We ran PW91 on the (100) face of GaAl₂As₃ (Imm2) (film 4.0 angstroms in thickness) and found that its valence band maximum below the vacuum level is 5.40 eV.

We ran RPBE on neutral Pᵢ in GaBP₂ (P3m1) (calculated in a cell of 36 atoms) (remark: doubtful) and found that its total spin moment per cell is 0.362 Bohr magnetons and its largest single-site spin moment (m_max) is 0.051 Bohr magnetons.

When Hf₃NbTi₄Si₈ (Pmm2) is calculated with AM05, the density of states within about 0.4 eV of the Fermi energy is 0.574 states/eV per atom.

We ran GGA-PBE on Se_As (next to 2 Ge and 1 Si) in a sheet of Ge₃Si₃P₄As₂ (sublattice concentration 1/6) (remark: doubtful: it includes the strain energy of another functional's geometry) and found that its substitution energy is 0.65 eV.

We ran MACE-MPA-0 (machine-learned potential) on Bh CoPt (P6̄m2) and found that its elastic tensor component C44 is 77.92 GPa, its Poisson's ratio from the Hill-averaged bulk and shear moduli is 0.321, its polycrystalline longitudinal sound velocity is 4.813 km/s, its vt (polycrystal) is 2.470 km/s and its Debye characteristic temperature from elastic data is 344.1 K.

We ran GGA-PBEsol on ordered In₀.₅Al₀.₅N (P3m1) and found that its volume is 12.9 A^3/atom.

When a (100) thin film of NbMo (thickness t ≈ 8 Å) is calculated with WC, the density of states within about 0.2 eV of the Fermi energy is 1.137 states/eV per atom.

We ran HSE06@PBE on AlN (P-6m2) and found that its calculated band gap is 2.98 eV. In experiments on AlN (phase not stated), the band gap is 6.2 eV (298 K, second group's measurement, ±0.1 eV, optical absorption).

We ran GGA-PBE on the (100) face of FeB-type TiSi (Pnma) (film 6.5 angstroms in thickness) and found that its surface energy is 2.29 J/m2.

When a (11-20) film of SrLa (about 12 Å thick, with Na for the outermost Sr) is calculated with PBE+D4, the work function φ is 2.86 eV.

When Br substituting for Se (next to 4 Hg) in Hg3Zn3S4Se2 (P3m1) (1 in 6) is calculated with LDA (remark: doubtful: it includes the strain energy of another functional's geometry), the substitution energy is -0.04 eV.

We ran SevenNet-l3i5 (machine-learned potential) on ordered Mg₀.₂Zn₀.₈O (R3m) and found that its elastic tensor component C44 is 34.80 GPa and its Poisson's ratio from the Hill-averaged bulk and shear moduli is 0.358.

We ran GGA-PBEsol on HfVNiSi₂ (I4̄m2) and found that its density of states within about 0.2 eV of the Fermi energy is 0.948 states/eV per atom.

When Zn_Ga (6-fold site) in GaAlO₃ (Cm) (sublattice concentration 1/6) is calculated with GGA-PBEsol, the calculated largest energy gap near the Fermi level is 3.101 eV and the calculated HOMO-LUMO gap is 0.000 eV. As measured, GaAlO3 (alloy, R-3c) has a band gap of 6.45 eV (film, XPS energy-loss onset).

We ran GGA-PBEsol on BaSrLiReO6 (F-43m) and found that its calculated band gap is 1.87 eV.

When neutral v_O (site 2 of 5) in CaGe₂O₅ (P1̄) (32-atom simulation cell, with respect to the elemental phases) is calculated with MACE-MPA-0 (machine-learned potential) (remark: doubtful), the formation enthalpy is 3.74 eV.

When Al₂InAs₂Sb (I4̄m2) is calculated with GGA-PBEsol, the alloy formation enthalpy from the I4̄m2 parent compounds In₃As₂Sb and Al₃As₂Sb is 19.20 meV atom⁻¹.

When a (0001) thin film of Te (thickness t ≈ 14 Å) is calculated with GGA-PBE (remark: doubtful), the mean nearest-neighbor separation is 2.848 angstrom and the vertical height h between the lowest and highest atoms is 11.02 angstrom.

When YAuZn₄ (P6/mmm) is calculated with PET-MAD-S 1.6 (machine-learned potential), the formation energy is -0.42 eV atom⁻¹.

When a sheet of GeS is calculated with LDA, the E_vac − E_CBM is 3.64 eV.

When the (110) surface of LiGe2N3 (Cmc21) (9.6 Å film) is calculated with r²SCAN, the E_vac − E_CBM is 2.99 eV.

We ran LDA on a neutral Ta-on-Zr antisite in ZrTa2C3 (P-3m1) (24-atom cell) and found that its density of states within about 0.4 eV of the Fermi energy is 0.310 states/eV per atom.

When a (001) thin film of NiSi (about 11 Å thick, with aluminum in place of the outermost silicon) is calculated with GGA-PBE, the mean nearest-neighbor separation is 2.284 angstrom, the vertical height h between the lowest and highest atoms is 10.05 angstrom and the first-neighbor distance from a substitutional site to the film's host atoms is 2.331 angstrom.

When LaI₂ (I4/mmm) is calculated with LDA (VWN), the density of states within about 0.2 eV of the Fermi energy is 0.418 states/eV per atom and the average Fermi velocity is 4.190 10⁵ m/s.

We ran GGA-PBE on HfSnO₄ (Cmmm) and found that its mean electronic dielectric constant ε∞ is 4.526 and its zero-frequency electronic refractive index (directional average) is 2.127.

When a 2D slab of ordered Hf₀.₅Zr₀.₅S₂ (C2/m) (1-layer slab) is calculated with GLLB-SC, the calculated minimum vertical band gap is 2.271 eV.

We ran B3PW91 on Si and found that its calculated band gap is 1.72 eV. Experiment gives it a band gap of 1.1 eV (diamond structure, 0 K).

When the (112̄0) face of ZnGeO₃ ilmenite (film 10.0 angstroms in thickness) is calculated with r2SCAN+D3(BJ) (remark: doubtful: the cells may differ in a second way, such as a distortion that only some of them made, so their differences needn't come from the stated change), the calculated minimum vertical band gap is 2.471 eV.

We ran MACE-MPA-0 (machine-learned potential) on Fe2GeS2Se (Pc) (remark: without LO-TO splitting) and found that its top zone-centre optical mode is 353 1/cm.

When Mo₃RuSi₄ (P6̄m2) is calculated with AM05, the density of states within about 0.4 eV of the Fermi energy is 0.383 states/eV per atom.

When Mg₃Cu₂Ag₃ (C222) is calculated with EAM (force field) (remark: doubtful: it relaxed to a cell whose proportions differ from the given one's by over 8%), the bulk modulus B is 84 GPa.

We ran GGA-PBEsol on neutral Si_C (site 1 of 2) in ordered Ge₀.₅Si₄.₅C (Pm) (calculated in a cell of 24 atoms) and found that its mean outward NN displacement Δr around the defect is 0.272 angstrom and its maximum host-atom displacement is 0.369 angstrom.